Calculated properties

Li5PSe [P4/mmm]
functional: DFT-HSE06
computed minimum direct band gap: 2.848 eV

cubic perovskite NaNbO3
functional: DFT-PBEsol
computed minimum direct band gap: 2.389 eV
expt.: NaNbO3 (Pbcm): smallest direct gap = 4.45 eV (295 K, spectroscopic ellipsometry)

Mg2Ti2Ir2InAl [P-4m2], -0.5% biaxial strain in the (001) plane
functional: GW (G0W0@PBEsol)
computed minimum direct band gap: 1.303 eV
median optical transition energy E_med: 2.929 eV

Rb4BeAsP [R3m]
functional: DFT-r2SCAN
computed minimum direct band gap: 1.339 eV

Hf2Te3OCl4 [Cm]
functional: r2SCAN-L
computed minimum direct band gap: 1.357 eV

KGaGeO4 [I-4]
functional: PBEsol+D3
computed minimum direct band gap: 3.525 eV

AgPS [Pnma], applied [010]–[100] shear of +3%
functional: DFT-HSE06
computed minimum direct band gap: 1.042 eV
strain energy per atom: 0.376 meV atom⁻¹
tangential stress: 0.184 GPa

BiZnPTe [R-3m]
functional: rev-vdW-DF2
computed minimum direct band gap: 0.374 eV

Li2MgI4 [Cmmm]
functional: vdW-DF2
computed minimum direct band gap: 3.411 eV

RbAgHgTe2 [I-4m2]
functional: DFT-HSE06
computed minimum direct band gap: 0.924 eV

Bi2Ge2O7 [Fd-3m]
functional: DFT-PBEsol
computed minimum direct band gap: 2.845 eV

Mg5HgS4Se2 [P3m1], (11-20) biaxial strain, ε = -3%
functional: DFT-HSE06
computed minimum direct band gap: 2.183 eV
median optical transition energy E_med: 7.574 eV
strain energy per atom: 9.948 meV atom⁻¹
mean biaxial stress (tension positive): -2.038 GPa

C12H14N4O6Zn [P-1]
functional: HSE06+D3(BJ)
computed minimum direct band gap: 4.179 eV

C6H3Cl3 [C2/c], P = 1 GPa
functional: HSE06+D3
computed minimum direct band gap: 4.605 eV
reciprocal of the direction-averaged inverse hole effective mass: 1.729 m_e

orthorhombic GeS [Pnma], +5.4% shear strain between [100] and [010]
functional: DFT (LDA)
computed minimum direct band gap: 0.952 eV
expt.: unstrained GeS (Pnma): smallest direct gap = 1.59 eV (single crystal, 295 K, photoreflectance)

Ni2Se3 [Cmcm]
functional: rev-vdW-DF2
remark: doubtful: the gap is so narrow that the bands may be crossed or inverted
computed minimum direct band gap: 0.337 eV